Computed values

We ran LDA on the (110) surface of Heusler Co2MnSi (space group Fm-3m) (5.8 Å film) and found that its maximum spin magnetic moment on a single atom is 3.078 μ_B. When a (100)-oriented film of tantalum trialuminide (TaAl3) (around 8 angstroms thick, outermost aluminum swapped out for indium) is calculated with PBEsol, the calculated band-gap energy is 0.00 eV. We ran PBE+D2 on an ultrathin sheet of NbOBrI (space group C2) (thickness of 2 layers) and found that its E_vac − E_CBM is 4.75 eV. When a (110)-oriented surface of L10 PtCo (space group P4/mmm) (7.5-Å-thick slab) is calculated with PBE, the work function is 4.90 eV. When a (11-20)-oriented surface of Fe3Ge2 (space group P-6m2) (5.9-Å-thick slab) is calculated with r2SCAN, the average DOS within approximately ±0.2 eV of the Fermi level is 0.738 states/eV per atom, the spin polarisation of the electronic states near the Fermi level is -37.17 % and the maximum spin magnetic moment on a single atom is 2.627 μ_B. When neutral interstitial H (H_i) in Al5GaN6 (space group R3) (48-atom host supercell) is calculated with HSE06@PBE, the calculated width of the largest electronic gap close to EF is 3.380 eV, the calculated HOMO-LUMO energy gap ΔEHL is 1.092 eV, the net μ_spin per cell is 0.997 μ_B and the maximum spin magnetic moment on a single atom is 0.200 μ_B. We ran PBEsol on a neutral Al vacancy (V_Al) (4-fold site) in sillimanite (Al2SiO5) (32-atom simulation cell, with respect to the elemental phases) and found that its ΔEf is 12.98 eV. When neutral Ga on the Au site (Ga_Au) in GaInAu (space group F-43m) (24-atom host supercell) is calculated with PBE, the average DOS within approximately ±0.4 eV of the Fermi level is 0.320 states/eV per atom. We ran PET-OMat-S (machine-learned potential) on a (11-20)-oriented surface of Cd4As2S (space group P3m1) (11.1-Å-thick slab) and found that its γ_surf is 0.16 J/m². When W2MoS5Se (space group Cm) is calculated with PBE (remark: doubtful), the effective mass of electrons is 0.58 m0. When In3GaPSb3 (space group Pmm2) is calculated with PBEsol, the ρ_calc is 5.489 g/cm3, the average nearest-neighbor distance ⟨dNN⟩ is 2.606 Å, the cell parameter a is 4.418 Å, the unit-cell parameter b is 8.865 Å, the length of lattice vector c is 6.261 Å and the average nearest-neighbor distance around Sb (CN = 4) is 2.756 Å. We ran SevenNet-l3i5 (machine-learned potential) on a neutral W-on-Si antisite (next to 2 Nb, 5 Si and 3 W) in WNbSi4 (space group C2/m) (36-atom cell, from the pure elements) and found that its ΔEf is 2.06 eV. When ordered Zr0.5Ti0.5O2 (space group I4_1/a) is calculated with PBE (remark: doubtful: the cell and its end members may not have kept one structure), the energy of mixing ΔE_mix (reference states: ZrO2 and TiO2, both in space group P42/nmc) is -61.12 meV/atom. When CuCo (space group P-6m2) is calculated with PBE, the volume per atom is 11.5 Å³ per atom. When ordered Ge0.125Si0.875 (space group R3m) is calculated with PBE, the calculated width of the largest electronic gap close to EF is 0.551 eV and the calculated HOMO-LUMO energy gap ΔEHL is 0.551 eV. When As at the P position (As_P) (next to 3 Fe and 6 Ni) in NiFeP (space group P-62m) (dopant: As, 16.7%) is calculated with PBEsol, the cell parameter a is 5.734 Å, the length of lattice vector c is 3.406 Å, the mean distance between the dopant and its 9 nearest neighbours is 2.322 Å and the relative change in volume per atom is 2.263 %. When nickel monoaluminide (NiAl) (space group R-3m) (biaxially strained by +1.6% in the (0001) plane ({111} in cubic notation)) is calculated with PBE, the average DOS within approximately ±0.4 eV of the Fermi level is 0.503 states/eV per atom. When a (110)-oriented surface of MoWN (space group Imma) (5.9-Å-thick slab) is calculated with PBEsol, the average DOS within approximately ±0.2 eV of the Fermi level is 0.898 states/eV per atom. We ran PBEsol on P substituting for Se (site 4 of 5) in a sheet of Sn3SSe5 (1 in 15) and found that its work function is 5.87 eV. We ran r2SCAN on the (001) surface of CdO (space group Fm-3m) (9.4 Å film) and found that its VBM depth below vacuum is 5.01 eV. We ran PBEsol on an ultrathin sheet of ordered InTe0.75S0.25 (remark: doubtful: it includes the strain energy of another functional's geometry) and found that its enthalpy of formation is -0.31 eV per atom. When an ultrathin sheet of r-boron nitride (thickness of 4 layers) is calculated with LDA, the calculated band-gap energy is 3.91 eV. Experimentally, BN (R3m) has an optical gap of 6.15 eV (film, 1 layer, 4 K, deep-UV reflectance contrast). We ran r2SCAN on SnSi2Ge (space group Fmm2) and found that its G_VRH is 38.89 GPa, its modulus of elasticity (Hill average) is 97.91 GPa, its Poisson's ratio (Voigt–Reuss–Hill average) is 0.259, its estimated Vickers hardness (empirical correlation) is 5.872 GPa, its polycrystalline longitudinal sound velocity is 5.444 km s⁻¹ and its aggregate shear-wave velocity VS is 3.105 km s⁻¹. When Co3Fe2 (space group I4/mmm) is calculated with MACE-MPA-0 (machine-learned potential), the volume per atom is 11.6 Å³ per atom.